Simulation summary

Task: estimate the DFT-PBEsol result for LuIn3 (space group Pm-3m, #221) (with the lattice vectors of LaIn3).
Answer: longitudinal speed of sound in a polycrystal 2.588 km/s, transverse speed of sound in a polycrystal 1.379 km/s and elastic Debye temperature 154.7 K
Measurements on unstrained LuIn3 (AuCu3 type, Pm-3m) find a Debye temperature of 151 K (single crystal, Bloch-Grüneisen fit to resistivity).

Task: estimate the PET-OMAD-S (machine-learned potential) result for NaAsF6 (space group Fm-3m, #225) (with the lattice vectors of NaSbF6).
Answer: longitudinal speed of sound in a polycrystal 2.719 km/s, transverse speed of sound in a polycrystal 1.518 km/s and elastic Debye temperature 189.2 K

Task: estimate the PET-OMat-S (machine-learned potential) result for Mo3Ni (space group Pm-3m, #221) (with the lattice vectors of Fe3Ni).
Answer: longitudinal speed of sound in a polycrystal 8.518 km/s, transverse speed of sound in a polycrystal 3.819 km/s and elastic Debye temperature 586.7 K

Q: What does DFT-PBEsol give for R8 Ge?
A: The longitudinal speed of sound in a polycrystal is 4.565 km/s, the transverse speed of sound in a polycrystal is 2.703 km/s and the elastic Debye temperature is 325.2 K.
Experimentally, Ge (Fd-3m) has a longitudinal speed of sound of 5.5 km/s (single crystal), a transverse speed of sound of 3.26 km/s and a Debye temperature of 374 K (compiled low-temperature limit).

Q: What does CHGNet 0.3.0 (machine-learned potential) give for rock-salt HgS (space group Fm-3m) (on the lattice of CdS)?
A: The longitudinal speed of sound in a polycrystal is 3.352 km/s, the transverse speed of sound in a polycrystal is 0.992 km/s and the elastic Debye temperature is 122.3 K.
Experiment gives unstrained HgS (cinnabar, P3121) a longitudinal speed of sound of 2.4 km/s and a transverse speed of sound of 1.27 km/s. Experiment gives unstrained HgS (phase not stated) a Debye temperature of 152 K (calorimetric, extrapolated to 0 K).

Q: What does DFT (LDA) give for CdCoO2 (space group P-4m2, #115) (remark: not the ground state)?
A: The longitudinal speed of sound in a polycrystal is 4.729 km/s, the transverse speed of sound in a polycrystal is 1.338 km/s and the elastic Debye temperature is 193.9 K.

Task: estimate the MACE-MPA-0 (machine-learned potential) result for PtCu3 (space group Pm-3m).
Answer: longitudinal speed of sound in a polycrystal 4.320 km/s, transverse speed of sound in a polycrystal 2.156 km/s and elastic Debye temperature 306.4 K

Task: estimate the GFN1-xTB (tight binding) result for rock-salt GaN (space group Fm-3m, #225).
Answer: longitudinal speed of sound in a polycrystal 5.662 km/s, transverse speed of sound in a polycrystal 3.230 km/s and elastic Debye temperature 480.4 K
In the lab, GaN (P63mc) shows a transverse speed of sound of 4.44 km/s (from the single-crystal elastic constants) and a Debye temperature of 600 K (298 K). In the lab, GaN (wurtzite, P63mc) shows a longitudinal speed of sound of 8 km/s.